Simulation summary

| compound | symmetry | system | method | result | experiment |
|---|---|---|---|---|---|
| fcc Pd | - | - | PW91 | computed band gap 0.00 eV | band gap = 0 eV (a metal, no gap) |
| ordered Mg₀.₆Zn₀.₄O(110) slab | I4/mmm | 8.6-Å-thick slab | PBE | electron affinity 2.93 eV | - |
| orthorhombic GeSe | - | free-standing 2D crystal, 3L | r2SCAN | computed smallest direct gap 1.168 eV | GeSe (Pnma): smallest direct gap = 1.52 eV (nanostructure, 4 layers, diffuse reflectance) |
| Al₂LaCeSi₂ | Imm2 | - | PBE | volume 22.3 Å³ per atom | - |